r2SCAN+SOC predicts that Au₃In₅Sn (100) (Imm2) (9.2 Å thick film) has an E_vac − EF of 4.4 eV.
r2SCAN gives a neutral Zn vacancy (site 1 of 2) in CdHg₃Zn₂Te₆ (Pm) (24-atom supercell) a calculated width of the largest electronic gap close to EF of 0.487 eV and a calculated E_LUMO − E_HOMO of 0.000 eV.
BEEF-vdW gives a Rb atom occupying a Ba lattice site (site 1 of 2) in Ba₄GaTaO₈ (Cmmm) (25% Rb doping) a M_tot per cell of 1 μ_B and a highest spin moment of any atom of 0.275 μ_B.
r2SCAN gives an O atom occupying a N lattice site (site 5 of 5) in ordered In₀.₈Ga₀.₂N (R3m) (1/15 substitution) an energy of substitution of -2.3 eV.
r2SCAN gives InTeS2 (R-3m) an average volume per atom of 26 Å³/atom.
HSE06 gives Nb₅Ga₃ (101) (I4/mcm) (9.0 Å thick film) a calculated energy gap of 0.0 eV. Experimentally, bulk Nb5Ga3 (tetragonal, I4/mcm) has a band gap of 0 eV (a metal, no gap).
PBEsol predicts that Sr substituting for K (site 2 of 2) in K2InBiCl6 (R3) (1 in 8) (remark: doubtful) has an energy of substitution of -0.3 eV.
r2SCAN predicts that RbSc₅Te₇Se (Cm) has an enthalpy of formation of -1.5 eV/atom.
PET-OMat-S (machine-learned potential) gives SrCa5Zn4 (P4/mmm) a min. optical phonon freq. at Γ (imag. as negative) of 36.37 cm^-1.
mTASK gives ZnAlPS (112̄0) (R3m) (13.4 Å thick film) an ionization energy of 6.1 eV.
HSE06 predicts that a Ca atom occupying a Sc lattice site in RbKSc₂S₄ (P6̄m2) (1/8 substitution) (remark: doubtful: it includes the strain energy of another functional's geometry) has an energy of substitution of 2.7 eV.
rVV10 gives GaI2 (C2/m) a cell parameter a of 10.50 angstrom, a lattice constant b of 8.566 angstrom and a c lattice constant of 5.487 angstrom.
r2SCAN+rVV10 gives a neutral W antisite on the Ta site in TaWSSe₃ (P3̄m1) (36-atom supercell) a mean outward displacement of first-shell atoms from the defect site of -0.032 angstrom and a largest atomic shift in the host crystal of 0.033 angstrom.
HSE06 predicts that a neutral Ga vacancy (14-fold site) in RuRh₂Ga₃ (P4/mmm) (24-atom supercell) has an electronic density of states near the Fermi level (within about 0.4 eV) of 0.326 states/eV per atom.
r2SCAN gives a W atom occupying a Ti lattice site in A15 Ti₃Ir (Pm3̄n) (1/24 substitution) a cell parameter a of 4.997 angstrom, a mean dopant–neighbour distance over the 14 closest atoms of 2.898 angstrom and a change in average atomic volume of -0.164 %.
HSE06+D3(BJ) predicts that a neutral vanadium antisite on the Nb site (site 1 of 2) in Nb₂WVS₈ (Pmm2) (24-atom supercell) has a M_tot per cell of 2 μ_B and a highest spin moment of any atom of 1.602 μ_B.
HSE06 predicts that GaTaO₄ (001) (C2/m) (6.4 Å thick film) has a calculated minimum direct band gap of 5.870 eV.
LDA predicts that Ni₃AgAl₄ (110) (P4/mmm) (6.1 Å thick film) has an E_vac − EF of 4.8 eV.
HSE06 gives the (10-10) surface of ScAgSn (P63mc) (11.8 Å film) a calculated energy gap of 0.0 eV.
LDA predicts that a Sb atom occupying a Pt lattice site in Pt₂B (P6₃/mmc) (1/16 substitution) (remark: doubtful: it includes the strain energy of another functional's geometry) has an energy of substitution of 1.2 eV.
r2SCAN predicts that a neutral Cs vacancy in CsNa₂As (Pmmn) (32-atom cell, chemical potentials of the pure elements) has an E_form of 1.7 eV.
r2SCAN gives alpha-CoC₄N₆ a highest spin moment of any atom of 0.930 μ_B. In experiments on it, the ordered moment is 2.67 μB (for Co, neutron powder diffraction).
optB86b-vdW+U gives a sheet of VSe2 an EA of 5.4 eV.
rev-vdW-DF2 predicts that an As atom occupying a Te lattice site (site 2 of 4) in ordered Hf₀.₅Ti₀.₅Te₂ (P3̄m1) (1/24 substitution) has an energy of substitution of 0.7 eV.
PBEsol predicts that a neutral Bi antisite on the Mo site in MoBiO₄ (Pnc2) (24-atom cell, chemical potentials of the pure elements) (remark: doubtful) has an E_form of 1.0 eV.
BEEF-vdW predicts that Ti₃S₅Te (P31m) has an enthalpy of formation of -1.2 eV/atom.
r2SCAN+D3(BJ)-ATM gives the (311) surface of MoO2 (Fm-3m) (8.9 Å film) a net magnetic moment μ of 0.7 μB per atom.
rVV10 predicts that an O atom occupying a S lattice site (site 1 of 3) in Ti₃InS₆ (P3̄m1) (1/24 substitution) has an energy of substitution of -2.0 eV.
HSE06 predicts that MgZn₄Se₄Te (010) (Imm2) (6.1 Å thick film) has an average distance from each atom to its closest neighbor of 2.460 angstrom, a slab thickness d between the centres of the outermost atoms of 4.669 angstrom and a smallest interatomic separation of 2.416 angstrom.
PBEsol predicts that alpha-Cu₃V₂O₈ has an electronic density of states near the Fermi level (within about 0.4 eV) of 0.320 states/eV per atom, a spin polarization near the Fermi level of -37.36 % and a highest spin moment of any atom of 0.505 μ_B.
rVV10 gives an As atom occupying a P lattice site (site 3 of 3) in In₇NP₆ (Cm) (1/12 substitution) (remark: doubtful: it includes the strain energy of another functional's geometry) an energy of substitution of 0.1 eV.
PBEsol gives a Zr atom occupying a Hf lattice site in Hf₂CSn (R3̄m) (1/14 substitution) an electronic density of states near the Fermi level (within about 0.4 eV) of 0.456 states/eV per atom.